First-principles data

In the lab, MgCl2 (R-3m) shows a volume of 21.88 Å³/atom (diffraction).
Task: estimate the LDA result for CdCl2-type anhydrous magnesium chloride.
Answer: mean atomic volume 20.7 A^3/atom

Q: What does optB88-vdW give for Mg₄ZnS₅ (#160)?
A: The computed Eg (direct) is 2.696 eV.

Q: What does PET-OMat-S (machine-learned potential) give for VPd2Zn (P4/mmm) (on the lattice of VNi2Zn)?
A: The lowest optical phonon frequency at Γ (imaginary shown as negative) is 144.0 cm-1.

Experiment gives unstrained Zr2Ni2Sn (P4/mbm) a volume of 17.05 Å³/atom (diffraction).
Q: What does SevenNet-l3i5 (machine-learned potential) give for Zr2Ni2Sn (Cmmm) (+1.5% biaxial strain in the (010) plane)?
A: The mean atomic volume is 18.0 A^3/atom.

Task: estimate the PET-OMat-S+D3(BJ) (machine-learned potential) result for GaSCl (#11) (remark: without LO-TO splitting).
Answer: top zone-centre optical mode 426 cm-1

Q: What does TM give for PbTe (lead monotelluride) (#194) (-1.2% biaxial strain in the (11-20) plane)?
A: The ΔE vs. the undeformed cell is 1.779 meV/atom and the half-trace of the in-plane stress tensor (compression negative) is -0.666 GPa.

Task: estimate the PBEsol result for NaZnP (#194).
Answer: lowest optical phonon frequency at Γ (imaginary shown as negative) 68.66 cm-1, mean phonon thermal conductivity κph at a temperature of 300 K 4.222 W/mK, lattice thermal conductivity κ⊥ (normal to c) at 300 K 5.627 W/mK, κph ∥ c at 300 K 1.412 W/mK and orientation-averaged phonon thermal conductivity at 300 K for isotopically pure material 4.325 W/mK

Task: estimate the TPSS result for Ge₂S₃Te (#156) (on the lattice of Hf2S3Te).
Answer: density of states within about 0.2 eV of the Fermi energy 0.335 states/eV per atom

Q: What does r²SCAN give for Ca2WSe5 (C2)?
A: The ρ is 4.552 g/cm³, the mean nearest-neighbor separation is 2.530 Å, the unit-cell edge length a is 12.51 Å, the lattice parameter b is 5.913 Å, the length of lattice vector c is 8.146 Å and the β (conventional cell) is 127.1 °.

Task: estimate the r²SCAN result for Ca₂Mg₂PAsI₂ (#10).
Answer: mean electronic dielectric constant ε∞ 5.933 and directionally averaged long-wavelength refractive index 2.436

Task: estimate the HSE06 result for Cs3As2Cl9 (P-3m1).
Answer: computed VBM–CBM gap 3.42 eV

Task: estimate the PBEsol result for Ga₅AlN₂P₄ (#156) (-0.8% biaxial strain in the (11-20) plane).
Answer: lowest optical phonon frequency at Γ (imaginary shown as negative) 48.75 cm-1

Task: estimate the PET-MAD-S 1.6 (machine-learned potential) result for Sn2GeSi5 (Pm).
Answer: elastic Debye temperature θD 362.5 K

Q: What does PBEsol+DMFT give for FeRh₂In (#123)?
A: The largest screened d-shell local moment in the paramagnetic phase is 3.007 μ_B and the max. instantaneous d moment is 3.132 μ_B.

Q: What does HISS+SOC give for YTi2InC (P4/mmm)?
A: The computed VBM–CBM gap is 0.00 eV.

Q: What does r²SCAN give for YScN₂ (#12) (remark: doubtful)?
A: The effective mass of electrons is 0.23 m_0.